{"formula": "hcp zinc metal", "sg": "No. 194", "case": "at 10 gigapascals", "xc": "PBE", "V/N [Å³/atom]": 13.7, "experiment": "Zn (P63/mmc) at ambient pressure: volume = 15.21 Å³/atom (diffraction)"}
{"formula": "sinoite (disilicon dinitride oxide)", "case": "(010) in-plane biaxial strain of +2.4%, no out-of-plane cell relaxation", "xc": "PBE0@PBE", "calculated Eg^dir [eV]": 6.770}